DFT results

| crystal | space group | system | lab value | functional | remark | result |
|---|---|---|---|---|---|---|
| PbSnSSe | R3m, no. 160 | biaxially strained by -2% in the (0001) plane | - | HSE06 | - | computed band gap Eg 0.0 eV |
| BaAu2SnTe4 | I222, no. 23 | - | - | rev-vdW-DF2 | - | lowest optical-branch frequency at the BZ center (negative for an imaginary mode) 17.60 cm-1 |
| LuZn2In | Fm-3m, no. 225 | - | - | PET-OMat-S (machine-learned potential) | - | V/N 20 A^3/atom |
| Na2MgHfTe4 | P2/m | - | - | r2SCAN | doubtful | CBM effective mass 0.40 m₀ |
| Al2SSe2 | Cc | on the lattice of Ga2SSe2 | - | HSE06+BSE | - | BSE refractive index at 589 nm 2.547 |
| PtTeF2 | P21/m | - | - | GW (G0W0 from PBE) | - | computed lowest direct band-gap energy E_dir 2.005 eV |
| FeCo4Mn | P6/mmm, no. 191 | [0001] axis strained uniaxially by -1.2% | - | MEAM (force field) | - | V/N 11 A^3/atom |
| MgO | P6_3/m, no. 176 | - | MgO (Fm-3m): volume = 9.44 Å³/atom (diffraction) | PET-OMAD-S (machine-learned potential) | - | V/N 14 A^3/atom |
| HfS | I41md | - | - | LDA | - | V/N 16 A^3/atom |
| Ge7Si | Cm, no. 8 | sheared by +6.75% between the [100] and [010] axes | - | GFN1-xTB (tight binding) | without LO-TO splitting | top zone-centre optical mode 316 cm-1 |
| TiAlCu2 | P4/nmm | - | - | MACE-MPA-0 (machine-learned potential) | - | elastic stiffness constant C44 94.53 GPa; Hill-averaged Poisson ratio 0.334; longitudinal acoustic velocity (polycrystalline average) 5.724 km/s; isotropic aggregate VS 2.860 km/s; Debye temperature (elastic) 397.3 K |
| Ga4Al3PAs6 | R3m | -3% uniaxial strain along [0001] | - | SevenNet-0 (machine-learned potential) | - | E_strain 6.107 meV per atom; uniaxial stress (tension positive) -2.783 GPa |
| 2H-VTe2 | - | - | - | TM | - | electronic density of states near the Fermi level (within about 0.2 eV) 0.246 states/eV per atom; spin polarisation of the electronic states near the Fermi level -21.62 %; maximum local spin moment 0.991 Bohr magnetons |
| Ag2Au2Br3Cl5 | P1, no. 1 | - | - | rVV10 | - | bulk modulus B0 23 GPa |
| trigonal silver fulminate (AgNCO) | - | at p = 8 GPa | - | PBEsol | - | computed lowest direct band-gap energy E_dir 2.800 eV |
| BaSiP2O8 | C2/m, no. 12 | at p = 3 GPa | - | GW (G0W0 from HSE06) | - | computed band gap Eg 8.8 eV |
| SrH2PbO2Br2 | Cm, no. 8 | - | - | PBEsol | - | V/N 19 A^3/atom |
| AlInGaBAs4 | Pm, no. 6 | - | - | r2SCAN | - | ω_max(Γ) of the simulation cell 565.6 cm-1; excess enthalpy over a mechanical mixture of Pmm2 In2GaBAs4 and Pmm2 Al2GaBAs4 4.098 meV per atom |
| AgBiF4 | I4_1/amd, no. 141 | biaxially strained by +2.4% in the (001) plane | - | PET-MAD-S 1.6 (machine-learned potential) | - | E_strain 6.680 meV per atom; mean in-plane normal stress in the tension-positive convention 2.886 GPa |
| Pd2PtSe6 | R-3, no. 148 | - | - | r2SCAN+rVV10 | - | E_form -0.4 eV per atom |
| RhPt2Al4 | R-3m, no. 166 | - | - | PBEsol | - | E_form -1.0 eV per atom |
| Ca2Au2AsBi | P3m1, no. 156 | - | - | PET-MAD-S 1.6 (machine-learned potential) | - | E_form -0.8 eV per atom |
| Cs2ScLuS4 | P-3m1, no. 164 | - | - | TM | - | V/N 26 A^3/atom |
| CsSrSb | P4/nmm, no. 129 | - | - | PBEsol | doubtful | direction-averaged hole mass mh (harmonic mean) 0.946 m₀ |
| SnBi2Se2Te2 | R3m, no. 160 | biaxially strained by -1.6% in the (0001) plane | - | GFN1-xTB (tight binding) | - | V/N 26 A^3/atom |
| Ge5C3 | Cm | +1% biaxial strain in the (001) plane | - | GFN1-xTB (tight binding) | - | V/N 16 A^3/atom |
| Rb2SnF2Cl4 | C2/m, no. 12 | constrained to the Rb2GeF2Cl4 lattice | - | PET-MAD-S 1.6 (machine-learned potential) | - | lowest optical-branch frequency at the BZ center (negative for an imaginary mode) -42.30 cm-1 |
| AgCoP | F-43m, no. 216 | constrained to the RhCoP lattice | - | rev-vdW-DF2 | - | computed band gap Eg 0.0 eV |
| RbKCa2P2 | P4mm, no. 99 | - | - | r2SCAN | - | lattice parameter along the a axis 5.039 Å; cell length c 7.617 Å; density 2.290 g/cc; mean nearest-neighbour (NN) spacing 3.034 Å |
| HgCdSeTe | I2_12_12_1, no. 24 | - | - | r2SCAN | - | E_form -0.4 eV per atom |
| MgGeAs2O8 | C2/m, no. 12 | - | - | WC | doubtful: it includes the strain energy of another functional's geometry | E_form -1.4 eV per atom |
| Cd3Zn2STe4 | Imm2, no. 44 | - | - | HSE06 | doubtful: it includes the strain energy of another functional's geometry | E_form -0.6 eV per atom |